Computed values

Q: What does DFT-PBEsol give for wurtzite BP?
A: The volume is 11.5 Å³ per atom.
When BP (F-43m) is measured, the volume is 11.68 Å³/atom (diffraction).

Task: estimate the DFT-PBE result for cubic CsGeI3.
Answer: volume 43.6 Å³ per atom
In the lab, CsGeI3 (R3m) shows a volume of 42.79 Å³/atom (293 K, diffraction).

Q: What does DFT-PBEsol give for ZnGa2S4 (P-42m, No. 111)?
A: The volume is 20.2 Å³ per atom.

Q: What does DFT-PBEsol give for Au2NiAg (F-43m)?
A: The volume is 15.4 Å³ per atom.

Q: What does PBE+D3(BJ) give for CaSi (Fm-3m)?
A: The volume is 26.8 Å³ per atom.
In the lab, CaSi (Cmcm) shows a volume of 24.22 Å³/atom (diffraction).

Task: estimate the DFT-PBEsol result for AlAs.
Answer: volume 23.0 Å³ per atom
In experiments on it, the volume is 22.67 Å³/atom (diffraction).

Task: estimate the PET-MAD-S 1.6 (machine-learned potential) result for δ′-Ti2N (-0.75% biaxial strain parallel to (001)).
Answer: volume 12.4 Å³ per atom
In experiments on unstrained Ti2N (I41/amd), the volume is 12.58 Å³/atom (diffraction).

Task: estimate the DFT-PBEsol result for In3Ag5O4 (C2/m, No. 12) (at 12 GPa).
Answer: volume 16.1 Å³ per atom

Task: estimate the DFT-PBEsol result for AuCuHg2Si2 (F222, No. 22).
Answer: volume 17.6 Å³ per atom

Q: What does DFT-r2SCAN give for Ga6N3P2As (P3m1) (+2.4% biaxial strain in the (0001) plane)?
A: The volume is 16.5 Å³ per atom.

Task: estimate the MACE-MPA-0 (machine-learned potential) result for Rb2FBr (P4/mbm) (+1% uniaxial strain along [100]).
Answer: volume 32.8 Å³ per atom

Task: estimate the PET-OMAD-S (machine-learned potential) result for Ag3Sb (P-6m2).
Answer: volume 19.2 Å³ per atom
Experimentally, Ag3Sb (Pmm2) has a volume of 18.69 Å³/atom (diffraction).

Task: estimate the SevenNet-0 (machine-learned potential) result for NbZrCrN3 (I4mm, No. 107) (remark: not the ground state).
Answer: volume 10.7 Å³ per atom

Q: What does PET-OMAD-S (machine-learned potential) give for Cs2CuSbF6 (P4/mmm)?
A: The volume is 18.7 Å³ per atom.

Q: What does EAM (force field) give for PtAgCuAl (Pmmm, No. 47) (+1% strain applied along the [010] axis) (remark: doubtful: it relaxed to a cell whose proportions differ from the given one's by over 8%)?
A: The volume is 14.7 Å³ per atom.

Q: What does Stillinger-Weber (force field) give for Hg3SeTe2 (C2221)?
A: The volume is 31.8 Å³ per atom.

Q: What does SCAN give for ZnO (F-43m, No. 216)?
A: The volume is 11.8 Å³ per atom.
Experimentally, ZnO (P63mc) has a volume of 11.80 Å³/atom (diffraction).

Task: estimate the SevenNet-l3i5 (machine-learned potential) result for Ca2AgGe (P4/mmm, No. 123).
Answer: volume 24.9 Å³ per atom

Task: estimate the PET-OMat-S (machine-learned potential) result for ZrSi2N4 (Pm) (-2.4% uniaxial strain along [010]).
Answer: volume 12.2 Å³ per atom

Task: estimate the BLYP result for rock-salt ScN.
Answer: volume 11.8 Å³ per atom
Experiment gives ScN (Fm-3m) a volume of 11.46 Å³/atom (diffraction).

Q: What does PET-OMat-S (machine-learned potential) give for Hf2ZrTi2N5 (Cm)?
A: The volume is 11.0 Å³ per atom.

Q: What does EAM (force field) give for TiNiAl2 (P3m1)?
A: The volume is 15.7 Å³ per atom.

Q: What does DFT-PBEsol give for SiO2 (P6222) (+3% biaxial strain in the (0001) plane)?
A: The volume is 14.1 Å³ per atom.
Measurements on unstrained SiO2 (P6222) find a volume of 13.23 Å³/atom (diffraction).

Q: What does PBE+U give for Gd3Pt7B2 (R-3m, No. 166)?
A: The volume is 16.9 Å³ per atom.

Q: What does DFT-PBE give for tetragonal CsAuCl3 perovskite?
A: The volume is 33.1 Å³ per atom.
In experiments on it, the volume is 30.49 Å³/atom (diffraction).

Q: What does DFT-PBEsol give for AgPbN (P63mc)?
A: The volume is 17.6 Å³ per atom.

Task: estimate the DFT-r2SCAN result for Ga2AlN3 (Imm2, No. 44) (-1% strain applied along the [010] axis).
Answer: volume 11.0 Å³ per atom

Q: What does MACE-MPA-0 (machine-learned potential) give for příbramite (CuSbSe2) (Pnma, No. 62)?
A: The volume is 24.5 Å³ per atom.

Task: estimate the PET-OMat-S (machine-learned potential) result for L10 NiPt (P4/mmm, No. 123).
Answer: volume 13.3 Å³ per atom

Task: estimate the PET-MAD-S 1.6+D3(BJ) (machine-learned potential) result for ordered AgI0.75Cl0.25 (Pm-3m, No. 221).
Answer: volume 26.7 Å³ per atom

Task: estimate the GFN1-xTB (tight binding) result for ordered Sn0.875Ge0.125 (P-43m, No. 215) (+1.5% biaxial strain parallel to (110)).
Answer: volume 33.1 Å³ per atom

Task: estimate the DFT (LDA) result for ZrMoN2 (P-6m2, No. 187) (+2% biaxial strain parallel to (0001)).
Answer: volume 11.1 Å³ per atom